Calculated properties

| Crystal | Symmetry | Case | Method | Volume [Å³/atom] | experimental value |
|---|---|---|---|---|---|
| CaMgTe4 | P21/c | - | LAK | 34 | - |
| BaCoOS | Cmcm, orthorhombic | ferromagnetic (100) planes stacked antiferromagnetically | PBEsol | 18 | - |
| MoNbSe2Te2 | P-6m2, hexagonal | at 3 gigapascals | PBE+D3(BJ) | 21 | - |
| Ge5Sn3 | Amm2, orthorhombic | at 5 gigapascals | SCAN | 25 | - |
| tetragonal C2La | - | at 8 gigapascals | PBE | 16 | C2La (I4/mmm) at ambient pressure: volume = 16.95 Å³/atom (diffraction) |
| NiSi | Fm-3m | - | PBE | 13 | NiSi (Pnma): volume = 12.09 Å³/atom (diffraction) |
| As4Ga3In2N | R3m, rhombohedral | - | SevenNet-l3i5+D3(BJ) (machine-learned potential) | 22 | - |
| SnSi2O6 | C222 | at 2.5 GPa | PBE | 16 | - |
| GeSc2Te4 | I-4m2 | - | LDA | 27 | - |
| BeCd2O3 | Imm2, orthorhombic | - | PBE | 13 | - |
| PbSi2 | P3m1, trigonal | - | PET-OMat-S (machine-learned potential) | 27 | - |
| Ge3Sn5 | P-43m, cubic | (001) in-plane biaxial strain of -2.4% | MACE-MPA-0 (machine-learned potential) | 30 | - |
| Fe2PtNi | Pmmm | +2% biaxial strain in the (001) plane | EAM (force field) | 12 | - |
| PdSi | P213, cubic | - | PET-MAD-S 1.6 (machine-learned potential) | 14 | PdSi (Pnma): volume = 14.51 Å³/atom (diffraction) |
| Sr2RuHfO6 | I4/m | - | PBE | 13 | - |
| HfWO4 | P4/mmm | +1.5% uniaxial strain along [001] | MACE-MPA-0 (machine-learned potential) | 11 | - |